{"compound": "In4N3Sb", "space_group": "P3m1", "system": "pressurized to 2 GPa", "method": "SevenNet-0 (machine-learned potential)", "average volume per atom [Å³/atom]": 19}
{"compound": "ordered Si0.5Ge0.5", "space_group": "P3m1", "method": "PBE", "lattice parameter a [Å]": 3.960, "c [Å]": 9.687, "calculated density [g/cc]": 3.813, "average distance from each atom to its closest neighbor [Å]": 2.402}
{"compound": "ordered SnGe0.5Si1.5N4", "space_group": "Pm", "method": "PBE", "electron band mass [mₑ]": 0.33}
{"compound": "Sb2SeTe2", "system": "ultrathin sheet", "method": "PBEsol", "remark": "without LO-TO splitting", "maximum zone-center phonon frequency (no LO-TO splitting) [cm⁻¹]": 186}
{"compound": "CuAsCl4", "space_group": "C2/m", "method": "PET-OMAD-S+D3(BJ) (machine-learned potential)", "frequency of the lowest Γ-point optical mode (negative values denote imaginary frequencies) [cm⁻¹]": -89.96}
{"compound": "indium gallium antimonide (In2GaSb3)", "space_group": "Cc", "method": "SevenNet-0 (machine-learned potential)", "isotropic shear modulus μ (Hill approximation) [GPa]": 12.94, "E_Hill [GPa]": 34.73, "polycrystalline Poisson's ratio ν (Hill average)": 0.342, "Vickers hardness (empirical model) [GPa]": 1.953, "longitudinal sound velocity v_l (polycrystalline) [km s⁻¹]": 3.172, "isotropic aggregate V_S [km s⁻¹]": 1.554}
{"compound": "MoRe2O9", "space_group": "P4/mmm", "system": "-1% biaxial strain in the (100) plane", "method": "PBEsol", "average of the two in-plane principal stresses (tension taken as positive) [GPa]": -7.114}
{"compound": "cubic antiperovskite Na3OI", "system": "(001) biaxial strain, ε = -1.2%", "method": "GW (G0W0 from PBE)", "computed E_gap [eV]": 3.3}
{"compound": "magnesium rhodium arsenide (MgRhAs2)", "space_group": "R3m", "method": "PET-OMat-S (machine-learned potential)", "frequency of the lowest Γ-point optical mode (negative values denote imaginary frequencies) [cm⁻¹]": 37.30}
{"compound": "PtCu4 intermetallic", "space_group": "Immm", "method": "PBE", "remark": "doubtful: it includes the strain energy of another functional's geometry", "formation energy from the elements [eV atom⁻¹]": -0.1}
{"compound": "Co4CdB4Pb", "space_group": "Cmmm", "method": "PET-OMat-S (machine-learned potential)", "formation energy from the elements [eV atom⁻¹]": 0.0}
{"compound": "ordered TaSi0.5Ge0.5", "space_group": "Pmmm", "method": "MACE-MPA-0 (machine-learned potential)", "isotropic shear modulus μ (Hill approximation) [GPa]": 68.68, "E_Hill [GPa]": 185.3}
{"compound": "GeSnPSb", "space_group": "R3m", "method": "RPBE", "density of states N(E) averaged over approximately E_F ± 0.2 eV [states/eV per atom]": 0.245, "Fermi velocity averaged over the Fermi surface [10⁵ m/s]": 5.527}
{"compound": "Ge3Sc2Se3Te3", "space_group": "C2/m", "system": "at 0.5 GPa", "method": "HSE06", "computed E_gap [eV]": 0.8}
{"compound": "lead vanadium oxide (PbV2O6)", "space_group": "C2/m", "system": "(001) biaxial strain, ε = +0.5%", "method": "rev-vdW-DF2", "strain-induced change in total energy [meV atom⁻¹]": 0.220, "average of the two in-plane principal stresses (tension taken as positive) [GPa]": 0.728}
{"compound": "Nb2WMoS8", "space_group": "Pmm2", "system": "+2% uniaxial strain along [100]", "method": "GFN1-xTB (tight binding)", "remark": "doubtful: this method may have relaxed the cell to another structure than the given one", "density of states N(E) averaged over approximately E_F ± 0.4 eV [states/eV per atom]": 0.574, "strain-induced change in total energy [meV atom⁻¹]": 2.639, "tension-positive uniaxial stress [GPa]": 2.291}
{"compound": "GeSi2C2", "space_group": "R3m", "method": "LDA", "formation energy from the elements [eV atom⁻¹]": 0.1}
{"compound": "ordered InGa0.5Al0.5O3", "space_group": "R3", "system": "pressurized to 2 GPa", "method": "PBEsol", "average volume per atom [Å³/atom]": 11}
{"compound": "mercury bismuth chloride (Hg2BiCl)", "space_group": "R3m", "method": "PET-OMat-S (machine-learned potential)", "frequency of the lowest Γ-point optical mode (negative values denote imaginary frequencies) [cm⁻¹]": -40.59}
{"compound": "alpha-Sn", "space_group": "Fd-3m", "system": "pressurized to 0.5 GPa", "method": "PBEsol+SOC", "density of states N(E) averaged over approximately E_F ± 0.2 eV [states/eV per atom]": 0.077}
{"compound": "magnesium antimonide (MgSb2)", "space_group": "Amm2", "method": "PBEsol", "calculated density [g/cc]": 5.764, "average distance from each atom to its closest neighbor [Å]": 3.014, "lattice parameter a [Å]": 4.249, "unit cell dimension b [Å]": 4.072, "c [Å]": 17.84, "smallest separation between any magnesium atom and another atom [Å]": 2.948}
{"compound": "cuprite (Cu2O)", "system": "uniaxially strained by +2% along [111]", "method": "rigid-ion Morse (force field)", "frequency of the lowest Γ-point optical mode (negative values denote imaginary frequencies) [cm⁻¹]": -29.40}
{"compound": "titanium antimonide (TiSb)", "space_group": "P63/mmc", "system": "from an initial WZ structure", "lab value": "formation enthalpy -126.6 kJ/mol (powder, 298 K, high-temperature direct synthesis calorimetry)", "method": "SCAN", "remark": "doubtful: it includes the strain energy of another functional's geometry", "formation energy from the elements [eV atom⁻¹]": -0.1}
{"compound": "tantalum molybdenum nitride (TaMo2N3)", "space_group": "P-3m1", "system": "(10-10) biaxial strain, ε = +0.75%", "method": "PBEsol", "average volume per atom [Å³/atom]": 10}